{"compound": "rock-salt PbTe", "space_group": "Fm-3m", "system": "temperature: 300", "method": "PBEsol", "lattice thermal conductivity along c at 300 K by the Boltzmann equation in PBEsol [W/(m K)]": 2.43, "measured": "thermal conductivity 2.3 W/(m K) (altaite, 298 K)"}
{"compound": "alumotantite (AlO4Ta)", "system": "temperature: 300, grain: 10", "method": "PBEsol", "lattice thermal conductivity along c at 300 K by the Boltzmann equation in PBEsol [W/(m K)]": 12.05, "measured": "AlO4Ta (C2/m): thermal conductivity 3.9 W/(m K) (polycrystal, 94.5% dense, 298 K, laser flash with DSC heat capacity)"}